Computed values

According to vdW-DF3-opt1, Ba2SrAlO [P4/mmm] has a theoretical Eg of 0.00 eV.

At the HSE03 level, the (010) surface of Ga5PAs3Sb [Imm2] (8.1 Å film) shows a theoretical Eg of 1.18 eV.

According to r2SCAN+D3(BJ), Ta4AuSiC2 [P-6m2] has a theoretical Eg of 0.00 eV.

At the HSEsol level, a hcp Ru(10-11) slab (4.1 Å film) shows a theoretical Eg of 0.00 eV. Experimentally, bulk Ru (P63/mmc) has a band gap of 0 eV (a metal, no gap).

According to LDA, a B2CoMo2(100) slab [Immm, orthorhombic] (6.3 Å film) has a theoretical Eg of 0.00 eV.

At the HSE06 level, a CaIrSn3(100) slab [I4mm, tetragonal] (9.5 Å film) shows a theoretical Eg of 0.00 eV.

At the HSE06 level, an Au2Ga2MgSr(10-10) slab [P-3m1, trigonal] (7.7 Å film) shows a theoretical Eg of 0.00 eV.

According to r2SCAN, a MoTi5(110) slab [P-1, triclinic] (5.3 Å film) has a theoretical Eg of 0.00 eV.

At the PBEsol level, Ag2HgS3SeSi [Cm, monoclinic] shows a theoretical Eg of 0.33 eV.

According to HSE06, NiSi3TiZr [Pm, monoclinic] has a theoretical Eg of 0.00 eV.

At the PBEsol level, a Ru5YZr4(101) slab [P4/mmm, tetragonal] (9.6 Å film) shows a theoretical Eg of 0.00 eV.

According to r2SCAN, LaBi3In4O12 [Pm] has a theoretical Eg of 3.28 eV.

At the r2SCAN level, As2Ga3P [Pm, monoclinic] shows a theoretical Eg of 1.36 eV.

According to optB86b-vdW, an AsNbO5(100) slab [P4/n, tetragonal] (6.6 Å film) has a theoretical Eg of 2.93 eV.

At the BLYP level, a L21 CuNi2Sb(110) slab (10.4 Å film) shows a theoretical Eg of 0.00 eV.

At the LDA level, the (110) surface of Mg2SeTe [P4/mmm] (14.3 Å film) shows a theoretical Eg of 0.89 eV.

According to r2SCAN, an AlIr2TiY(100) slab [I-4m2, tetragonal] (6.0 Å film) has a theoretical Eg of 0.00 eV.

According to rVV10, MoTe2 [P-6m2, hexagonal] has a theoretical Eg of 0.87 eV. Experiment gives MoTe2 (2H hexagonal, P63/mmc) a band gap of 0.83 eV.

At the LDA level, CaO6S2 [R3, rhombohedral] shows a theoretical Eg of 5.52 eV.

According to HISS, an AgAl4Cu(11-20) slab [P3m1, trigonal] (4.2 Å film) has a theoretical Eg of 0.00 eV.

At the HSE06 level, the (100) surface of Ba4SbBiO [I4mm] (5.2 Å film) shows a theoretical Eg of 1.06 eV.

According to HSE06, a MgPb4S4Se(100) slab [Imm2, orthorhombic] (8.1 Å film) has a theoretical Eg of 2.06 eV.

At the r2SCAN+D3(BJ) level, BaSrO4 [Cmmm] shows a theoretical Eg of 3.07 eV.

According to PBEsol+D3(BJ), an AsIn(001) slab [P42/mnm, tetragonal] (4.3 Å film) has a theoretical Eg of 1.77 eV. Experimentally, bulk AsIn (zinc blende, F-43m) has a band gap of 0.42 eV.